Computed values

Formula  Space group  System  Method  Remark  Result  measured
YInGeSiO7  P1  -  DFT-PBE  -  mean distance from In to its 6 nearest neighbours 2.205 Å  -
sodium tetrafluoroaurate  I4/mcm  neutral F vacancy defect (VF), cell size N_atoms = 24  DFT-PBE  -  largest spin moment on one atom 0.519 μB  -
Hf3Rh3Si2Ge  P3  Si-site As (AsSi) (next to 3 Hf and 6 Rh), site fraction 1/6  DFT (LDA)  doubtful: it includes the strain energy of another functional's geometry  substitution energy 0.69 eV  -
calcite-type gallium borate  -  -  HSE03  -  calculated widest gap near the Fermi level 5.986 eV; calculated gap between filled and empty levels 5.986 eV  -
BC2N  Pmm2  neutral B vacancy defect (VB), 32-atom supercell, referenced to the pure elements  DFT-PBEsol  -  formation energy 5.72 eV  -
Zn3SSe2  P3m1  neutral Se-on-S antisite, 24-atom cell, from the pure elements  DFT-PBE  -  formation energy 0.15 eV  -
tetrataenite (NiFe)  -  -  DFT-PBEsol  -  volume 10.8 Å³ per atom  volume 11.49 Å³/atom (diffraction)
Bi3SbTe6  Pm  -  DFT-HSE06  -  calculated smallest direct gap 0.551 eV  -
Ta5NbN6  Pm  neutral Nb on the Ta site (NbTa) (site 5 of 5), 24-atom supercell, referenced to the pure elements  SevenNet-0 (machine-learned potential)  -  formation energy 0.18 eV  -
Mg6ZnCd3O10  Pm  -  DFT-PBE  -  mean distance from Zn to its 6 nearest neighbours 2.225 Å; mean distance from Cd to its 6 nearest neighbours 2.339 Å  -
(11-20) K2PdC2 surface  P-3m1  5.2 Å thin film  HSE06@PBE  -  ionization potential 2.49 eV  -
diamond (carbon)  -  -  PBE0  -  calculated band gap 6.09 eV  band gap 5.45 eV (diamond)
HfW2TiSi4  Pm  Si-site Ge (GeSi) (site 1 of 8), site fraction 1/16  SevenNet-0 (machine-learned potential)  -  substitution energy 0.36 eV  -
(110) WMoN surface  P2/m  7.4 Å thin film  DFT-r2SCAN  -  density of states within about 0.2 eV of the Fermi level 0.595 states/eV per atom  -
(10-10) LuSc2N3 surface  P-3m1  11.2 Å thin film  DFT-PBE  doubtful: it includes the strain energy of another functional's geometry  surface energy 3.21 J/m²  -
A15 niobium-germanium  -  Ge-site Ga (GaGe), site fraction 1/8  DFT-PBEsol  doubtful: the average over energy may be far from the value at the Fermi level itself, and can even change the other way  density of states within about 0.4 eV of the Fermi level 1.101 states/eV per atom  -